| Crystal | Space group | System | measured | Method | Remark | Calculated VBM–CBM gap [eV] |
|---|---|---|---|---|---|---|
| TiO2-B | - | under uniaxial strain of +1.5% in the [001] direction | TiO2 (TiO2 (B), C2/m): band gap = 3.0 eV (n-type) | HISS | - | 5.11 |
| NiCuAl | Imma | - | - | DFT (r2SCAN) | - | 0.00 |
| ZrTa2Al4 | I4/mmm, #139 | - | - | MS-B86bl | - | 0.00 |
| CuAg | P4/nmm, #129 | - | - | vdW-DF3-opt1 | - | 0.00 |
| NiCu2Pt | P4/mmm, #123 | - | - | DFT (r2SCAN) | - | 0.00 |
| Sn2Zn2SeTe3 | R3m | - | - | hybrid DFT (HSE06) | - | 0.00 |
| NbAs2 | C2/m, #12 | +1.5% (100) biaxial strain | unstrained NbAs2 (C2/m): band gap = 0 eV (a metal, no gap) | rVV10 | - | 0.00 |
| AgMgRhH6 | F-43m, #216 | same cell size and shape as NaMgRhH6 | - | TPSSh | - | 2.93 |
| W5Pt | Cmmm | - | - | AM05 | - | 0.00 |
| VCuSe2 | P6_3mc, #186 | - | - | HISS | doubtful: the run may have ended in a false, metastable or unconverged electronic or spin state | 0.57 |
| BaCu2O2 | I4_1/amd, #141 | sheared by +6.75% between the [001] and [100] axes | - | DSH+SOC | - | 3.35 |
| SrPbF6 | Fm-3m, #225 | - | - | TPSS | - | 4.24 |
| BaMgOPo | P6_3mc, #186 | +1% (0001) biaxial strain | - | hybrid DFT (HSE06) | - | 2.57 |
| MgGa2S3Se | P1 | on the lattice of CdGa2S3Se | - | SOGGA | - | 2.47 |
| SnPbTi2O6 | P4mm, #99 | - | - | DD-RSH-CAM+SOC | - | 2.93 |
| MgBe2S3 | Cc, #9 | - | - | RS-DDH | - | 4.53 |
| ordered Hg0.5Cd0.5Te | P3m1, #156 | - | - | hybrid DFT (HSE06) | - | 0.00 |
| rutile HfO2 | - | +1% (001) biaxial strain | unstrained HfO2 (phase not stated): band gap = 5.6 eV | DFT (r2SCAN) | - | 4.45 |
| TiCo2Ga | Fm-3m, #225 | +4.5% (001) biaxial strain | - | DFT-LDA | - | 0.00 |
| La2SbSe | R-3m | on the lattice of La2AsSe | - | DFT (r2SCAN) | - | 0.00 |
| Ga5P4As | R3m | - | Ga5P4As (alloy, F-43m): band gap = 2.2 eV (300 K) | hybrid DFT (HSE06) | - | 2.07 |
| Zr2GeC | R-3m, #166 | - | - | DFT-LDA | - | 0.00 |
| FrAgCu2Te2 | C2/m, #12 | - | - | hybrid DFT (HSE06) | - | 2.36 |
| AlB5N6 | P3m1 | +2.25% biaxial strain in the (0001) plane, other dimensions held | - | hybrid DFT (HSE06) | - | 5.25 |
| SrNbNO2 | P4mm, #99 | - | SrNbNO2 (phase not stated): band gap = 1.8 eV | r2SCAN+D3(BJ)-ATM | - | 1.79 |
| Ge2N2O | Imm2, #44 | +1.6% biaxial (001) strain at constant perpendicular cell length | - | hybrid DFT (HSE06) | - | 3.96 |
| TaNbW2Mo8 | P-1 | - | - | hybrid DFT (HSE06) | - | 0.00 |
| Ca2La2CuAgP4 | Cm | - | - | hybrid DFT (HSE06) | - | 0.78 |
| YGa2Cu3O6 | C2/m, #12 | - | - | hybrid DFT (HSE06) | - | 2.67 |
| TaVNi2Al2 | P-4m2 | - | - | hybrid DFT (HSE06) | - | 0.00 |
| Cd2SnO4 | Pbam, #55 | sheared by +2.4% between the [001] and [010] axes | - | B1WC | - | 1.87 |
| Ta2NbGa2 | P4/mbm, #127 | - | - | DFT-LDA | - | 0.00 |